According to PBEsol, lonsdaleite (C) (P63/mmc) has a V/N of 5.6 Å³/atom. As measured, it has a volume of 5.66 Å³/atom (diffraction).

According to PBEsol, copper (Fm-3m, #225) (at 9 GPa) has a V/N of 10.8 Å³/atom. Measurements on Cu (Fm-3m) at ambient pressure find a volume of 11.50 Å³/atom (diffraction).

At the PBEsol level, Cu2MnSn (Cmcm, #63) shows a V/N of 14.2 Å³/atom. In the lab, Cu2MnSn (Fm-3m) shows a volume of 14.72 Å³/atom (diffraction).

At the MACE-MPA-0 (machine-learned potential) level, Li4SnO4 (P-1, #2) shows a V/N of 10.9 Å³/atom.

According to PBE, Ta6CN2 (P312, #149) has a V/N of 13.6 Å³/atom.

According to PBEsol, RbLi4La (P6/mmm, #191) (-1% uniaxial strain along [0001]) has a V/N of 34.6 Å³/atom.

At the EAM (force field) level, L12 Pt3Fe (Pm-3m) (remark: not the ground state) shows a V/N of 13.9 Å³/atom. Measurements on it find a volume of 14.42 Å³/atom (diffraction).

According to r2SCAN+D4, CsCl-type LaHg (Pm-3m, #221) (+3% biaxial strain in the (001) plane) has a V/N of 29.6 Å³/atom. Measurements on unstrained LaHg (Pm-3m) find a volume of 28.85 Å³/atom (diffraction).

According to MACE-MPA-0 (machine-learned potential), Cs2AuBiI6 (P4/mmm) has a V/N of 47.2 Å³/atom.

According to LAK, Li8HfO6 (R-3, #148) (at 2.5 GPa) has a V/N of 8.7 Å³/atom.

According to PBE, ordered Ta0.5Nb0.5S4 (P422, #89) has a V/N of 19.0 Å³/atom.

According to PET-OMat-S (machine-learned potential), monoclinic potassium hexachlorostannate (+1.6% biaxial strain in the (010) plane) has a V/N of 31.7 Å³/atom. Experiment gives unstrained K2SnCl6 (P4/mnc) a volume of 27.61 Å³/atom (diffraction).